Calculated properties

LiNbFeCoP2 (space group P-4m2); DFT (r2SCAN); atomic volume: 13 Å3/atom
LuCo4Ge2 (space group P4_2/mnm), (310) face; DFT (r2SCAN); work function: 4.1 eV
AcNiO2 (space group P4/mmm); DFT (r2SCAN); calculated density: 9.27 g/cm^3; energy above the convex hull of competing phases: 161 meV/atom; cohesive energy E_c: 5.88 eV/atom; density of states at the Fermi level: 0.09 per eV per atom
ZnScNb2N5 (space group R-3m); DFT (r2SCAN); atomic volume: 12 Å3/atom
La3O4 (space group Pnma); DFT (r2SCAN); atomic volume: 17 Å3/atom
Ba2Sr2BiSbTe (space group I212121); r2SCAN+rVV10; magnetic moment per atom: 0.0 μB/atom
MgFe4O5 (space group C2/m); r2SCAN+U; bulk modulus: 168 GPa; vs experiment: Mg0.2Fe0.8O (alloy, NaCl-type cubic, Fm-3m): bulk modulus = 148 GPa (300 K, hydrostatic static compression)
monoclinic Cu2SiS3 (space group Cc); DFT (r2SCAN); magnetic moment per atom: 0.0 μB/atom
TiIn2Ge (space group P63/mmc); DFT (r2SCAN); calculated density: 6.77 g/cm^3; energy above the convex hull of competing phases: 291 meV/atom; cohesive energy E_c: 3.38 eV/atom; density of states at the Fermi level: 0.58 per eV per atom
botallackite (Cu2(OH)3Cl); r2SCAN+rVV10; modulus of elasticity in shear: 25 GPa; tensile modulus: 63 GPa
YCu4In (space group P6_3mc); DFT (r2SCAN); enthalpy of formation: -0.3 eV/atom
ScAg3Sb2 (space group P4mm); r2SCAN+rVV10; calculated density: 7.80 g/cm^3; energy above the convex hull of competing phases: 30 meV/atom; cohesive energy E_c: 3.57 eV/atom; density of states at the Fermi level: 0.25 per eV per atom
Ti8Si (space group R32); DFT (r2SCAN); atomic volume: 17 Å3/atom
BaSrYTaO6 (space group P2_1); DFT (r2SCAN); magnetic moment per atom: 0.0 μB/atom
Ta6GeBi (space group P4/nmm); DFT (r2SCAN); atomic volume: 19 Å3/atom
Ti2TaC (space group P2_1/m); DFT (r2SCAN); atomic volume: 15 Å3/atom
NiHfS3 (space group Cmcm); r2SCAN+rVV10; atomic volume: 20 Å3/atom
Li2MnSiO4 (space group Pmn2_1); hybrid DFT (HSE06); magnetic moment per atom: 0.0 μB/atom
GaNbO2 (space group P-6m2); DFT (r2SCAN); atomic volume: 12 Å3/atom
Mn3Ga2Si4 (space group Cmcm); DFT (r2SCAN); calculated density: 5.94 g/cm^3; cohesive energy E_c: 3.97 eV/atom; density of states at the Fermi level: 0.25 per eV per atom
KTaO3 (space group Pm-3m), along: 1 0 0; DFT-PBEsol; ideal strength in tension: 32.4 GPa; strain at ultimate tensile strength (UTS): 20 %
SrHf2CoP4 (space group C2/m); DFT (r2SCAN); calculated density: 6.65 g/cm^3; energy above the convex hull of competing phases: 99 meV/atom; cohesive energy E_c: 5.19 eV/atom; density of states at the Fermi level: 0.34 per eV per atom
MoMnSb2 (space group P3m1); r2SCAN+rVV10; enthalpy of formation: -0.1 eV/atom
Al4O5 (space group R-3m); DFT (r2SCAN); calculated density: 2.95 g/cm^3; energy above the convex hull of competing phases: 305 meV/atom; cohesive energy E_c: 5.93 eV/atom; density of states at the Fermi level: 0.00 per eV per atom
LaLuTe3 (space group P4/mmm); r2SCAN+rVV10; atomic volume: 33 Å3/atom
NaNbO3 (space group C2/c); DD-r2SCANH with spin-orbit coupling; theoretical VBM–CBM gap: 7.2 eV; vs experiment: NaNbO3 (Pbcm): band gap = 3.4 eV (approximate typical value)
CsSc3In3(NO2)F20 (space group P-1); DFT (r2SCAN); enthalpy of formation: -3.1 eV/atom
LiMgGaAlPbBi (space group P3m1); DFT (r2SCAN); atomic volume: 25 Å3/atom
BaHfSe3 (space group Pnma); r2SCAN+rVV10; enthalpy of formation: -1.9 eV/atom
Cr6PdGa4 (space group P4/mmm); DFT (r2SCAN) (remark: the magnetic order is undecided); maximum local magnetic moment: 2.67 μB; magnitude of the spin polarization at the Fermi level: 6 %
α-FeF3, (11-23) face; r2SCAN+U; γ_surf: 0.8 J/m2
PdIn2Se4 (space group P2_1/c); r2SCAN+rVV10; theoretical VBM–CBM gap: 1.2 eV